Computed values

According to MACE-MPA-0 (machine-learned potential), CeSrO3 (space group P3m1) has an E_f of -3.27 eV per atom. Experiment gives CeSrO3 (Pnma) a formation enthalpy of -1687 kJ/mol, or -3.497 eV/atom (298.15 K, solution calorimetry in HCl + KI).